Computed values

We ran Boltzmann equation in PET-MAD, on a structure that the potential relaxed and DFT didn't on rhombohedral Al2GaNaP4Zn (space group R3m) (temperature: 300) and found that its share of the lattice thermal conductivity that is tunnelling between modes at 300 K by the Boltzmann equation in a learned potential is 2.25 %, its share of the heat-carrying phonons' scattering that is by four-phonon collisions at 300 K by the Boltzmann equation in a learned potential is 14.2 %, its free path beyond which half of the heat is carried at 300 K by the Boltzmann equation in a learned potential is 16.3 nm, its lattice thermal conductivity along a at 300 K by the Boltzmann equation in a learned potential is 9.19 W/(m K), its lattice thermal conductivity along b at 300 K by the Boltzmann equation in a learned potential is 9.19 W/(m K) and its lattice thermal conductivity along c at 300 K by the Boltzmann equation in a learned potential is 1.09 W/(m K). We ran GGA-PBEsol on a (1 0 0)-oriented surface of cubic Bi3O11Rh3 (space group Pn-3) and found that its surface energy is 1.02 J/m2. We ran r²SCAN on cubic Ru4Si3Zn (space group Im-3m) and found that its bulk modulus is 267 GPa. We ran r2SCAN, from the Fermi surface on tetragonal CsLaNi4P4 (space group P4/nmm) and found that its mean plasma frequency is 4.03 eV. We ran r²SCAN on a (0 1 0)-oriented surface of orthorhombic Al3Ga2P3Se3 (space group Pmc21) and found that its ionization energy is 5.95 eV. We ran r2SCAN+rVV10 on triclinic Cs5F28OReTa4 (space group P1) and found that its bulk modulus is 18 GPa. We ran HSE on tetragonal AgAl3As2Se2 (space group P-4m2) and found that its theoretical least direct gap is 2.08 eV and its theoretical band gap with spin-orbit coupling is 2.01 eV. We ran HSE on orthorhombic CrO4V (space group Cmcm) and found that its theoretical least direct gap is 3.98 eV. As measured, GeS (Pnma) has a band gap of 1.59 eV (single crystal, room-temperature absorption). We ran HSE on orthorhombic GeS (space group Pnma) and found that its theoretical band gap is 1.69 eV. When BaCu (space group P63/mmc) (spin-orbit: if heavy) is calculated with linear response in r2SCAN, the electron-phonon coupling λ in r2SCAN, with any correction for spin-orbit coupling is 0.18. We ran r2SCAN+rVV10 on monoclinic As2Cu2Ge3Te2 (space group Pc) (wavelength: 1064, thickness: 10) and found that its least plasma energy over polarisations is 0.16 eV, its ratio of the second-greatest to the greatest of the three principal plasma energies is 0.68, its reflectance at 1064 nm is 41 %, its plasmonic quality −ε1/ε2 at 1064 nm is 0.00, its lightness L* is 64 and its redness a* is -2. We ran r2SCAN, Reuss's bound at 300 K on rhombohedral HfMgO3 (space group R3c) and found that its Reuss bulk modulus at 300 K by r2SCAN is 166.2 GPa.